Simulation summary

DFT (PBEsol) gives Al2 Ca3 Se6 (R3) a Voigt–Reuss–Hill shear modulus of 10.85 GPa, a Hill-averaged Young's modulus of 28.20 GPa, an elastic stiffness coefficient c11 of 34.56 GPa, an elastic stiffness coefficient c12 of 17.35 GPa and an elastic stiffness coefficient c13 of 14.13 GPa. BLYP predicts that C2 Ga2 Ta1 Ti3 (P3m1) has a DOS within ~0.2 eV of EF of 0.414 states/eV per atom. DFT (r2SCAN) gives δ-AuSn (ε_[1-100] = +2%, uniaxial) a min. optical phonon freq. at Γ (imag. as negative) of 46.98 cm-1. DFT (r2SCAN) predicts that Cu1 Pt1 Y2 (P4/mmm) has a V/N of 20.9 Å³/atom. vdW-DF2 gives Au2 Hf1 Pt1 (P4/mmm) (remark: doubtful: it relaxed to a cell whose proportions differ from the given one's by over 8%) a V/N of 20.1 Å³/atom. DFT (PBEsol) gives TiCu2Al (Fm-3m) (-3% uniaxial strain along [110]) a min. optical phonon freq. at Γ (imag. as negative) of 139.7 cm-1. DFT (PBEsol) predicts that Ta3Mo5 (Cmmm) has an elastic-constant Debye temperature TD of 379.1 K. SevenNet-0 (machine-learned potential) gives Zr3W (Immm) a V/N of 21.2 Å³/atom. PBEsol+DMFT predicts that F1 Na2 O2 Rh1 (P-3m1) has a largest long-lived d-shell local moment in the paramagnetic state of 0.035 μ_B and a largest instantaneous d-shell moment m_inst of 0.997 μ_B. DFT (r2SCAN) predicts that Ca2YZn3 (P4/mmm) has an electrical resistivity at 300 K of 26.9 μΩ-cm. MGGAC gives Ga3 Gd1 O6 (R3) a maximum site-projected spin moment of 6.795 μ_B. MS-B86bl predicts that wurtzite GaP (+1% isotropic strain within the (11-20) plane) has a V/N of 21.0 Å³/atom. As measured, unstrained GaP (F-43m) has a volume of 20.24 Å³/atom (diffraction). DFT (r2SCAN) predicts that Cl2 Ga1 I3 Na4 (Cm) has a ρ of 3.414 g/cc, a mean distance to the closest neighbouring atom of 2.965 Å, a cell parameter a of 14.55 Å, a length of lattice vector b of 4.350 Å, a cell length c of 10.84 Å and a conventional-cell β of 119.6 degrees. DFT (PBEsol) predicts that Au1 Pd2 Sc2 Zn1 (Amm2) (remark: without LO-TO splitting) has a highest Γ-point phonon frequency of 259 cm-1. GFN1-xTB (tight binding) gives Be4 Se1 Te3 (P-4m2) (pressure: 6 GPa) a V/N of 19.2 Å³/atom. SG4 predicts that As4 Ga3 In2 Sb1 (R3m) (-1% isotropic strain within the (0001) plane) has an energy difference ΔE with respect to the unstrained lattice of 2.063 meV per atom and an avg. in-plane stress (+ = tension) of -1.224 GPa.